How well do first-principles methods describe PuGe2 (I41/amd)?

### Volume
| source | value | notes |
|---|---|---|
| DFT-r2SCAN | 21.86 Å³/atom | calculated |
| lab | 19.36 Å³/atom | diffraction |

### Density
| source | value | notes |
|---|---|---|
| DFT-r2SCAN | 9.86 g/cm³ | calculated |
| lab | 10.98 g/cm³ | ThSi2 type, Ge-rich, X-ray density |
| lab | 10.6 g/cm³ | theoretical |